Q: What does PBE+D3(BJ) give for a Ga2AlAsSb2(010) slab (Imm2) (8.6 Å thin film)?
A: The EA is 3.93 eV.

Q: What does HSE06 give for a slab cut parallel to the (11-20) plane of GeTe (germanium(II) telluride) (ca. 13 Å thick, outermost germanium exchanged for cadmium)?
A: The EA is 4.08 eV.

Experiment gives In2O3 (R-3c) a volume of 12.61 Å³/atom (diffraction).
Q: What does PBE give for Rh2O3(II)-type indium sesquioxide?
A: The V/N is 12.9 Å³/atom.

Q: What does PW91 give for a Ru2Ir(0001) slab (P-3m1) (13.2 Å thin film)?
A: The DOS near E_F (about ±0.2 eV) is 1.162 states/eV per atom.

Experimentally, undoped SiO2 (phase not stated) has a band gap of 8.95 eV.
Q: What does PBE0@PBE give for the neutral V_O defect in α-cristobalite silicon(IV) oxide (P4_12_12) (24 atoms/cell)?
A: The calculated widest DOS gap near the Fermi level E_F is 7.792 eV and the calculated highest occupied to lowest unoccupied eigenvalue gap is 7.792 eV.

Q: What does r²SCAN give for the neutral V_Sb defect (next to 1 Al and 3 Ga) in GaAl2Sb3 (P3m1) (24 atoms/cell) (remark: doubtful)?
A: The net magnetic moment of the simulation cell (spin only) is 0.363 μB and the maximum local spin moment is 0.034 μB.

Task: estimate the LDA result for Ir substituting for Pt (11-fold site) in Pt5SbSi (P4/mmm) (10% Ir).
Answer: cell parameter a 3.941 Å, c lattice constant 7.055 Å, average nearest-neighbor distance at the 2-coordinate dopant site 2.468 Å and per-atom volume change ΔV/V_0 -0.463 %

Task: estimate the PBE+D3(BJ) result for the As_Se defect in ordered SnS1.5Se0.5 (P3m1) (1-in-4 replacement).
Answer: ΔE_sub 1.55 eV

Q: What does optB88-vdW give for the Sn_As defect (site 2 of 5) in ordered Ga0.6Al0.4As (R3m) (with 6.67% tin)?
A: The calculated highest occupied to lowest unoccupied eigenvalue gap is 0.000 eV.

Task: estimate the PBEsol result for the neutral V_As defect (site 1 of 5) in Ga6PAs5 (P3m1) (pure-element reservoirs, 36-atom supercell) (remark: doubtful).
Answer: energy of formation 3.09 eV

Task: estimate the HSE06@PBE result for the (11-20) surface of Al3Sb2As (P3m1) (8.6 Å film).
Answer: calculated E_g^dir 1.757 eV

Experimentally, Ni2TlSe2 (I4/mmm) has a volume of 20.04 Å³/atom (diffraction).
Task: estimate the PBEsol result for Ni2TlSe2 (I4/mmm).
Answer: V/N 19.1 Å³/atom